Simulation summary

rhombohedral BaLa$_{2}$Pt (space group R3m, no. 160) | r2SCAN meta-GGA | magnetic moment per atom 0.0 μB/atom
Rb2Y2USe6 (space group C2/m) | r2SCAN+rVV10 | magnetic moment per atom 0.2 μB/atom
tetragonal Ca$_{6}$PdAg (space group I4/mmm, no. 139) | r2SCAN meta-GGA | magnetic moment per atom 0.0 μB/atom
Ba3Sr2Au (space group Immm) | r2SCAN meta-GGA | magnetic moment per atom 0.0 μB/atom
trigonal K$_{3}$Na$_{2}$BiF$_{9}$ (space group P-3m1, no. 164) | r2SCAN meta-GGA | magnetic moment per atom 0.0 μB/atom
monoclinic Ba$_{12}$As$_{5}$N$_{2}$ (space group C2/m, no. 12) | r2SCAN+rVV10 | magnetic moment per atom 0.0 μB/atom
triclinic In$_{2}$CrSnBr$_{6}$ (space group P-1, no. 2) | r2SCAN+U+rVV10 | magnetic moment per atom 0.4 μB/atom
monoclinic Na$_{2}$BiCl$_{6}$ (space group C2/m, no. 12) | r2SCAN+rVV10 | magnetic moment per atom 0.0 μB/atom
orthorhombic BaCu (space group Pnma, no. 62) | r2SCAN meta-GGA | magnetic moment per atom 0.0 μB/atom
triclinic La$_{4}$FeGe (space group P-1, no. 2) | r2SCAN meta-GGA | magnetic moment per atom 0.0 μB/atom
tetragonal CaNiN (calcium nickel nitride) (space group P4/mmm, no. 123) | r2SCAN meta-GGA | magnetic moment per atom 0.0 μB/atom
Co2VGa (space group Fm-3m) | AM05 | magnetic moment per atom 0.0 μB/atom [experiment: saturation moment per atom = 0.48 μB]
Rb2LiNpCl6 (space group C2/m) | r2SCAN+rVV10 | magnetic moment per atom 0.4 μB/atom
tetragonal BaSrAu (space group I4mm, no. 107) | r2SCAN+rVV10 | magnetic moment per atom 0.0 μB/atom
Pd2VTe6 (space group C2/m) | r2SCAN+rVV10 | magnetic moment per atom 0.0 μB/atom
triclinic AgPu(PO$_{4}$)$_{2}$ (space group P-1, no. 2) | r2SCAN meta-GGA | magnetic moment per atom 0.0 μB/atom
triclinic CuSF (space group P-1, no. 2) | r2SCAN meta-GGA | magnetic moment per atom 0.0 μB/atom
orthorhombic Ag$_{2}$NiCoF$_{7}$ (space group Imma, no. 74) | r2SCAN+U | magnetic moment per atom 0.2 μB/atom
α-dysprosium | r2SCAN+D4 (remark: 4f moments left out) | magnetic moment per atom 0.6 μB/atom [experiment: saturation moment per atom = 10 μB]
tetragonal Ba$_{5}$Ge$_{2}$As (space group I4/mcm, no. 140) | r2SCAN meta-GGA | magnetic moment per atom 0.0 μB/atom
tetragonal BaScPt (space group P4/nmm, no. 129) | r2SCAN+rVV10 | magnetic moment per atom 0.0 μB/atom
orthorhombic Ca$_{4}$BiSe$_{2}$ (space group Cmcm, no. 63) | r2SCAN+rVV10 | magnetic moment per atom 0.0 μB/atom
monoclinic Ba$_{2}$CuGa (space group Cm, no. 8) | r2SCAN+rVV10 | magnetic moment per atom 0.0 μB/atom
orthorhombic Y$_{3}$CTe (space group Cmcm, no. 63) | r2SCAN meta-GGA | magnetic moment per atom 0.0 μB/atom
hexagonal CeScH$_{2}$Br$_{4}$ (space group P-6m2, no. 187) | r2SCAN+rVV10 | magnetic moment per atom 0.1 μB/atom
orthorhombic Y$_{3}$IrTe$_{2}$ (space group Immm, no. 71) | r2SCAN+rVV10 | magnetic moment per atom 0.0 μB/atom
monoclinic Ba$_{6}$Au$_{2}$I$_{3}$Br (space group C2/m, no. 12) | r2SCAN+rVV10 | magnetic moment per atom 0.0 μB/atom
triclinic Rb$_{2}$CaPd$_{3}$F$_{12}$ (space group P-1, no. 2) | r2SCAN meta-GGA | magnetic moment per atom 0.0 μB/atom
monoclinic Sr$_{6}$GeN$_{2}$ (space group C2/m, no. 12) | r2SCAN+rVV10 | magnetic moment per atom 0.0 μB/atom
cubic Cd$_{2}$Re$_{2}$O$_{7}$ (space group Fd-3m, no. 227) | PBE+D3 | magnetic moment per atom 0.0 μB/atom
trigonal CsTlNpF$_{6}$ (space group P312, no. 149) | r2SCAN meta-GGA | magnetic moment per atom 0.3 μB/atom
Ca5MoN5 (space group Pbcm) | r2SCAN meta-GGA | magnetic moment per atom 0.0 μB/atom